Calculated properties

compound & symmetry & system & functional & remark & result & lab value \\
\hline
ZrFeP (zirconium iron phosphide) & Pnma & (013) surface & r2SCAN+rVV10 & - & electron work function 3.79 eV & - \\
Ta-In compound Ta3In & Fm-3m & (111) surface & DFT-r2SCAN & - & specific surface energy 2.26 J m⁻² & - \\
Ge(SeO3)2 & P21/c & - & r2SCAN+D4 & - & ρ_calc 4.35 g/cc; E_hull (compound itself excluded from the hull) -39 meV atom⁻¹ & density 4.336 g/cm³ (α, monoclinic, single crystal, X-ray density from lattice parameters) \\
BiSb3Te6 & R3m & neutral Sb vacancy defect & r2SCAN+rVV10 & - & change in total cell magnetization due to one vacancy 0.00 Bohr magnetons & - \\
Nb8Rh23Bi & P4/mmm & - & DFT-r2SCAN & - & heat of formation -0.52 eV atom⁻¹ & - \\
BaCu2Te2 & Pnma & - & DFT-r2SCAN & - & volume per atom 25.9 Å3/atom & - \\
Ga7AlO12 & P-1 & - & DFT-HSE06 & - & calculated VBM–CBM gap 4.44 eV & - \\
In4GeS4 & Pa-3 & Zn atom occupying a Ge lattice site & the study of a defect (r2SCAN, against HSE06's band edges, with one trapped carrier's self-interaction removed) & - & defect formation energy E_f (E_F at midgap, most favorable chemical potentials) 2.40 eV & - \\
LaAl3Ge3 & R-3 & - & r2SCAN+rVV10 & - & modulus of rigidity 42 GPa; E-modulus 103 GPa & - \\
Ga5P3Te3 & Pmm2 & - & r2SCAN+rVV10 & - & heat of formation -0.41 eV atom⁻¹ & - \\
LiNb3O8 & P21/c & neutral Nb vacancy, Nb-rich & DFT-r2SCAN & - & defect formation enthalpy ΔH_f 13.29 eV & - \\
Ba-Co compound BaCo & R-3m & (0001) surface & r2SCAN+rVV10 & - & electron work function 2.85 eV & - \\
Fe14AlGe (iron aluminum germanide) & Cmmm & double counting: fixed, kelvin: 600 & r2SCAN+DMFT at 600 K with a fixed double counting, paramagnetic & - & DMFT spectral gap in the paramagnetic state 0.0 eV; maximum persistent local magnetic moment along one axis in the paramagnetic state (DMFT) 2.15 Bohr magnetons; largest single-axis instantaneous local moment from dynamical mean-field theory 2.51 Bohr magnetons & - \\
BaSBr & P21/c & - & DFT-r2SCAN & - & volume per atom 33.5 Å3/atom & - \\
KSmSe2 (potassium samarium selenide) & R-3m & - & r2SCAN+rVV10 & - & formation energy E_f of the most favorable swap defect between two different elements 2.09 eV & - \\
CaLaMgTaO6 & Pc & - & TASK & - & calculated E_g^dir − E_g (TASK) 0.02 eV & - \\
CuIn3Sb2Te2 & Cm & - & r2SCAN+rVV10 & - & bulk modulus B_0 47 GPa & - \\
ordered Sr0.5Ca0.5Zn & Pmc21 & - & DFT-r2SCAN & - & modulus of rigidity 12 GPa; E-modulus 33 GPa & - \\
Ca2Rh12Si7 (calcium rhodium silicide) & P-6 & - & DFT-r2SCAN & - & volume per atom 14.7 Å3/atom & - \\
GdCuW2O8 (gadolinium copper tungsten oxide) & P-1 & - & r2SCAN+U & - & ρ_calc 7.89 g/cc; E_hull (compound itself excluded from the hull) 23 meV atom⁻¹ & - \\
PrAgAsP & P21/m & - & r2SCAN+rVV10 & - & bulk modulus B_0 81 GPa & - \\
hexagonal Cs2NaGaF6 & - & - & r2SCAN+rVV10 & - & ρ_calc 4.77 g/cc; E_hull (compound itself excluded from the hull) -37 meV atom⁻¹; cohesion energy 4.23 eV atom⁻¹ & - \\
Pb27Sn8ReTe36 (lead tin rhenium telluride) & Amm2 & - & r2SCAN+rVV10 & the magnetic order is undecided & site magnetic moment (max.) 2.85 Bohr magnetons; J_s 0.02 T; Fermi-level spin polarization magnitude 56 %; min(E_non-FM) − E_FM 3 meV per magnetic atom & - \\
CaZnBi2 & P4/nmm & - & r2SCAN+rVV10 & - & ρ_calc 8.03 g/cc; cohesion energy 2.71 eV atom⁻¹; N(E_F) 0.17 per eV per atom & - \\
Hf9Mo4Co & P63/mmc & - & r2SCAN+rVV10 & - & heat of formation -0.15 eV atom⁻¹ & - \\
Ca3NbV12O32 & C2/m & - & r2SCAN+U & - & calculated VBM–CBM gap 0.00 eV & - \\
CuAs2 (copper arsenide) & C2/c & - & DFT-r2SCAN & - & modulus of rigidity 33 GPa; E-modulus 86 GPa & - \\
GdRhTe & Pnma & (101) surface & r2SCAN+rVV10 & - & specific surface energy 0.90 J m⁻² & - \\
Hf6ON & R-3 & (2-1-13) surface & DFT-r2SCAN & - & specific surface energy 2.03 J m⁻² & - \\
La-Ir-Pt compound La3IrPt & R3 & - & DFT-r2SCAN & - & site magnetic moment (max.) 0.03 Bohr magnetons; J_s 0.02 T; Fermi-level spin polarization magnitude 1 % & - \\
hexagonal Dy2O3 & - & - & DFT-r2SCAN & - & volume per atom 13.4 Å3/atom & Dy2O3 (Ia-3): volume 15.01 Å³/atom (diffraction) \\
YGe2 (yttrium germanide) & Cmmm & (061) surface & DFT-PBEsol & - & specific surface energy 0.87 J m⁻² & - \\